Calculated properties

crystal, symmetry, case, method, remark, result, measured
mullite-type Bi2Al4O9, -, ε_biax = +2% in the (001) plane, PET-OMAD-S (machine-learned potential), -, atomic volume 12 Å3/atom, unstrained Bi2Al4O9 (Pbam): volume = 11.90 Å³/atom (diffraction)
SnCuO2, #99, -, LDA (VWN), -, DOS within ~0.2 eV of E_F 0.434 states/eV per atom; Fermi velocity averaged over the Fermi surface 3.286 10⁵ m/s, -
ZrBrCl, P4/nmm, on the lattice of TiBrCl, GGA-PBE, -, nearest-neighbor distance averaged over all atoms 2.774 Å; average distance from the Zr site to its 8 nearest neighbors 2.806 Å, -
NbMoRu2, #123, ε_biax = -0.75% in the (100) plane, MS2, -, atomic volume 15 Å3/atom, -
cubic SrSnO3, Pm-3m, -, r²SCAN, -, atomic volume 13 Å3/atom, SrSnO3 (Pnma): volume = 13.07 Å³/atom (diffraction)
Cs3TaO8, I-42m, +1.5% biaxial strain in the (110) plane, LDA, doubtful, reciprocal of the direction-averaged inverse hole effective mass 3.655 m_e, -
Sc2GaAlO6, #146, -, HSE06, -, calculated E_g 6.2 eV, -
rhombohedral Bi2Se3, -, -, PBE+D3, without LO-TO splitting, highest-frequency Γ mode without LO–TO splitting 179 cm^-1, highest zone-centre phonon = 173 cm⁻¹ (Raman)
wurtzite ZnTe, P63mc, -, B3LYP, -, calculated E_g 2.6 eV, "ZnTe (P63mc): band gap = 2.3 eV (nanostructure, micro-photoluminescence of single nanowires at room temperature)"
CoNiGeSi, #4, [010] axis strained uniaxially by +3.6%, TPSS, -, DOS within ~0.2 eV of E_F 0.462 states/eV per atom; total energy per atom referenced to zero strain 7.046 meV per atom; applied uniaxial stress (σ > 0 for tension) 6.315 GPa, -
In4P3As, #8, ε_biax = +0.5% in the (001) plane, GFN1-xTB (tight binding), -, total energy per atom referenced to zero strain 0.363 meV per atom; mean in-plane stress σ_∥ (positive = tensile) 0.428 GPa, -
LiV2O4, #227, [001] axis strained uniaxially by -4.5%, GGA-PBEsol, -, mass density 4.310 g cm⁻³; nearest-neighbor distance averaged over all atoms 1.904 Å; smallest first-neighbour distance of vanadium 1.939 Å; longest V–neighbour distance in the first coordination sphere 1.965 Å; mean transverse normal strain 1.542 %, -
ScAlN2, #123, -, r²SCAN, -, effective mass of electrons 0.29 m_e, -
SbFeO3, #99, -, r²SCAN, -, total magnetic moment per atom 0.0 μB/atom, -
VTiGeSi3, #5, -, PET-MAD-S 1.6 (machine-learned potential), -, atomic volume 14 Å3/atom, -
TaTiRu2, P4/mmm, -, GGA-PBE, -, DOS within ~0.2 eV of E_F 0.769 states/eV per atom; Fermi velocity averaged over the Fermi surface 3.179 10⁵ m/s, -